Computed values

| Compound | Space group | Functional | Remark | net magnetization [μB per atom] | expt. |
|---|---|---|---|---|---|
| LiCaAsO₄ | Cmcm | DFT (r2SCAN) | - | 0.0 | - |
| CuScSe2 | Pnma | r²SCAN+rVV10 | - | 0.0 | - |
| SrHfP₂ | R3̄m | DFT (r2SCAN) | - | 0.0 | - |
| Ca₂HgAs₂ | Cmc2₁ | r²SCAN+rVV10 | - | 0.0 | - |
| La₄TaN₅ | I4 | DFT (r2SCAN) | - | 0.0 | - |
| Rb₂SiS₃ | C2/m | DFT (r2SCAN) | - | 0.0 | - |
| C36 HfZn₂ | P6₃/mmc | DFT (r2SCAN) | - | 0.3 | - |
| shandite Co₃Sn₂S₂ | - | DFT (r2SCAN) | the magnetic order is undecided | 0.1 | saturation moment per atom 0.1314 μB (single crystal, magnetisation) |
| Zr₃Mn₂Ga₆ | Pmmn | DFT (r2SCAN) | - | 0.0 | - |
| La₃Pd₄Ge₄ | Immm | DFT (r2SCAN) | - | 0.0 | - |
| Hf₂Bi | I4/mmm | r²SCAN+D4 | - | 0.0 | - |
| ordered ZnTe₀.₂₅Se₀.₇₅ | R3m | HSEsol | - | 0.0 | - |
| GaGeO₃ | P3̄1m | DFT (r2SCAN) | - | 0.0 | - |
| MgSn₂O₅ | Cmcm | hybrid DFT (HSE06) | - | 0.0 | - |
| MgNiGe₂O₆ | C2/c | r²SCAN+U | - | 0.0 | - |
| ScCo₃SiC | P6/mmm | DFT (r2SCAN) | - | 0.0 | - |
| rock-salt LaP | Fm-3m | DFT (r2SCAN) | - | 0.0 | - |
| Cu₂InGaS₄ | I4̄ | r²SCAN+rVV10 | - | 0.0 | - |
| Cr₃Si | Pm3̄n | DFT (PBEsol) | - | 0.0 | - |
| LiSb₃O₄Cl₂ | Amm2 | r²SCANh | - | 0.0 | - |
| SrTeO3 | P21/c | DFT (r2SCAN) | - | 0.0 | - |
| PrPd₂Ga₃ | P6/mmm | DFT (PBEsol) | 4f moments left out | 0.0 | - |
| Fe3Ir | P-6m2 | DFT (r2SCAN) | - | 0.0 | - |
| tetragonal GeS₂ | I4̄2d | r²SCAN+rVV10 | - | 0.0 | - |
| Cs₃OBr | P6₃/mmc | DFT (r2SCAN) | - | 0.0 | - |
| Cu₃SiO₄ | P4/n | r²SCAN+U | - | 0.0 | - |
| KCrF₆ | R3̄ | r²SCAN+U | the magnetic order is undecided | 0.1 | - |
| Ti₃Ir₃Al₂ | P4/mmm | DFT (r2SCAN) | - | 0.0 | - |
| CaHfGeO₅ | C2/c | DFT (r2SCAN) | - | 0.0 | - |
| NiAl₃ | Pnma | DFT (r2SCAN) | - | 0.0 | - |
| LaNb₂Os₂ | I4/mmm | r²SCAN+rVV10 | - | 0.0 | - |
| HfTi3C2 | P-3m1 | DFT (r2SCAN) | - | 0.0 | - |